Calculations on the HfRu3Be2Al6 (11-21) surface (No. 191) with DFT (r2SCAN) yield a surface energy of 1.94 J/m². Calculations on Ta2MoO6 (No. 162) with r2SCAN+U yield a computed least direct gap of 0.61 eV. Calculations on GeSi4H2Cl (No. 12) with r2SCAN+rVV10 yield a shear modulus of 19 GPa and a Young's modulus of 46 GPa. Calculations on AgHgCdInSe4 (No. 82) with DFT (r2SCAN) yield an electronic permittivity by r2SCAN of 9.27. Calculations on CuSbF6 (No. 148) with DFT (r2SCAN) yield a shear modulus of 11 GPa and a Young's modulus of 24 GPa. With r2SCAN+rVV10, we obtain for TlSe-type TlS a mean surface energy of the equilibrium shape of 0.39 J/m², a share of the equilibrium shape on its main form of face of 34 %, a flatness of the equilibrium shape of 1, an elongation of the equilibrium shape of 1.64, a sphericity of the equilibrium shape of 0.93 and a formation energy of a 5 nm particle of -0.249 eV per atom. Calculations on CaZnPbAs2 (No. 166) with hybrid DFT (HSE06) yield a computed band gap of 0.39 eV. With r2SCAN+U, we obtain for Ba3CaLaFe5O13 (No. 123) a shear modulus of 69 GPa and a Young's modulus of 177 GPa. Calculations on Mg6VMn3Fe5H30 (No. 1) with DFT (r2SCAN) yield an energy above competing phases of 24 meV/atom. Calculations on Sc2Ti5Al13 (No. 123) with DFT (r2SCAN) (remark: the magnetic order is undecided) yield a net magnetic moment of 0.00 μB per atom. With DFT (r2SCAN), we obtain for CaSnF6 (R-3) a density of 3.29 g/cm³, an energy above competing phases of -90 meV/atom and a cohesive energy of 4.62 eV/atom. With r2SCAN+U, we obtain for GaMoO3 (No. 148) a volume of 10.8 Å³ per atom. Calculations on Ag2CuNbTe4 (No. 111) with hybrid DFT (HSE06) yield a computed least direct gap of 1.97 eV and a computed band gap with spin-orbit coupling of 1.41 eV. With DFT (r2SCAN), we obtain for the Sr2NiO4 (001) surface (No. 62) a surface energy of 0.72 J/m². Calculations on Rh5Pd3Sn2 (R-3m) with DFT (r2SCAN) (remark: the magnetic order is undecided) yield a net magnetic moment of 0.06 μB per atom. Calculations on KMn5Ge3 (No. 139) with DFT (r2SCAN) yield a formation energy of -0.11 eV per atom. With DFT (r2SCAN), we obtain for Fe2Co4IrPt8Al (No. 123) (remark: the magnetic order is undecided) a net magnetic moment of 0.00 μB per atom. Calculations on BiCrO3 (No. 161) with DFT (r2SCAN) yield a shear modulus of 76 GPa and a Young's modulus of 193 GPa. Calculations on cubic Lu2Ge2O7 with r2SCAN+rVV10 yield a volume of 10.7 Å³ per atom. Measurements on Lu2Ge2O7 (P41212) find a volume of 12.43 Å³/atom (diffraction). With DFT (r2SCAN), we obtain for Ni2Ga2Ge (No. 194) a formation energy of -0.23 eV per atom. Calculations on Ta3GaN (No. 63) with DFT (r2SCAN) yield a formation energy of -0.72 eV per atom. With DFT (r2SCAN), we obtain for the (0001) surface of CaSnO3 (R-3) an ionization potential of 4.40 eV. When CaSnO3 (Pnma) is measured, the ionisation energy is 8.305 eV (film, 12 nm, in situ UPS). With DFT (r2SCAN), we obtain for Ho2Si2O7 (No. 14) (remark: 4f moments left out) a net magnetic moment of 0.00 μB per atom. Calculations on KSiON (No. 19) with hybrid DFT (HSE06) yield a computed band gap of 4.64 eV. Calculations on the PtGe3O8 (110) surface (No. 113) with DFT (r2SCAN) yield a surface energy of 1.27 J/m². With r2SCAN+rVV10, we obtain for Ag2BeSiSe2S2 (No. 1) a formation energy of -0.56 eV per atom. Calculations on As at infinite dilution in B35 FeGe with DFT (r2SCAN) yield a heat of solution of As of -0.11 eV, a heat of solution of As at saturation of 0.04 eV, a change of volume by one atom of As of 2.5 Å³ and an excess of the heat at saturation over that from the element of 0.15 eV. Calculations on Cs3Ga3C16 (No. 191) with r2SCAN+rVV10 yield a formation energy of -0.06 eV per atom. Calculations on Ba8Sr7Pb(O2)16 (No. 1) with DFT (r2SCAN) yield a density of 5.31 g/cm³, an energy above competing phases of 51 meV/atom and a cohesive energy of 4.54 eV/atom. With hybrid DFT (HSE06), we obtain for Ca2Ta2O7 (No. 227) a computed band gap of 3.85 eV. Calculations on CrRhO3 (No. 155) with hybrid DFT (HSE06) yield a largest atomic moment of 2.45 μB, a magnetisation of 0.00 T and a lead of parallel spins over the best other order of -6 meV per magnetic atom. Calculations on the ReAu11Bi6Sb12Te6 (10-10) surface (No. 143) with DFT (r2SCAN) yield a surface energy of 0.44 J/m².